Q: What does r²SCAN+rVV10 give for Pb2TeO5 (C2/c)?
A: The shear modulus is 30 GPa and the Young's modulus is 79 GPa.

Q: What does r²SCAN+rVV10 give for Ta2W3Re2Al2 (I4/mmm)?
A: The magnetic moment is 0.00 μB per atom.

Q: What does r2SCAN meta-GGA give for claudetite II (arsenic trioxide) (without spin polarization)?
A: The volume is 16.3 Å³ per atom.
In the lab, As2O3 (P21/c) shows a volume of 15.41 Å³/atom (diffraction).

Task: estimate the r²SCAN+rVV10 result for BaLa9As8SeS (Cm, #8).
Answer: bulk modulus 69 GPa

Q: What does DFT (PBEsol) give for the (0001) surface plane of Zr5As3O (P63/mcm, #193)?
A: The work function is 3.07 eV.

Task: estimate the r2SCAN meta-GGA result for Zn3Ga6Ge3As4P8 (C2).
Answer: formation energy -0.38 eV per atom

Q: What does r2SCAN meta-GGA give for the (001) surface plane of YSc4O6 (Cmcm, #63)?
A: The surface energy is 1.37 J/m².

Task: estimate the r²SCAN+U result for the (110) surface of Ca2MnSnO6 (P21/c).
Answer: surface energy 1.44 J/m²